[DFT-PBEsol] Cu2NiO2 (C2/c), up-down-up-down spin configuration: maximum atom-resolved spin moment = 1.277 μ_B
[DFT-PBEsol] Rb2CuCrI6 (P-3m1): maximum atom-resolved spin moment = 2.975 μ_B
[DFT-r2SCAN] H6VO3F3 (R3m): maximum atom-resolved spin moment = 1.547 μ_B
[DFT-HSE06] SrFeSb2O6 (R3) (remark: doubtful: the run may have ended in a false, metastable or unconverged electronic or spin state): maximum atom-resolved spin moment = 3.799 μ_B
[vdW-DF-C09] NiPtF6 (R-3): maximum atom-resolved spin moment = 1.606 μ_B
[BEEF-vdW] RaMnSO6 (P312), at 6 GPa: maximum atom-resolved spin moment = 2.701 μ_B
[N12] NaCuMnSe2 (Cm): maximum atom-resolved spin moment = 3.927 μ_B
[DFT-PBEsol] V2TaNbO8 (Pnc2), external pressure of 12 GPa (remark: doubtful: differences from other cells or methods may come from unequal k-meshes, smearings or other settings): maximum atom-resolved spin moment = 1.238 μ_B
[DFT (LDA)] MnHfF6 (Fm-3m), spins tetrahedral: maximum atom-resolved spin moment = 4.553 μ_B, relative total energy (ferromagnetic start = 0) = -1.790 meV per Mn atom
[DFT-HSE06] Li4Co7O16 (P21): maximum atom-resolved spin moment = 2.980 μ_B
[DFT-HSE06] Cs2NaMnH6 (P-3m1), +1.5% equibiaxial strain in (0001): maximum atom-resolved spin moment = 2.141 μ_B
[vdW-DF2] Gd2CN2O2 (P-3m1): maximum atom-resolved spin moment = 6.753 μ_B
[HSE12] VBr2Cl (Ama2): maximum atom-resolved spin moment = 1.869 μ_B
[DFT-HSE06] Ti2NbMoSe8 (Cm): maximum atom-resolved spin moment = 0.473 μ_B
[DFT-PBEsol] Ca2CrSbO6 (C2/m), spins up-up-down: maximum atom-resolved spin moment = 2.700 μ_B, ΔE relative to the FM-initialised state = 10.90 meV per Cr atom [expt.: Ca2CrSbO6 (P21/c): ordered moment = 2.6 μB (for Cr, low-temperature neutron powder diffraction)]
[WC] VSe (Cmcm): maximum atom-resolved spin moment = 2.036 μ_B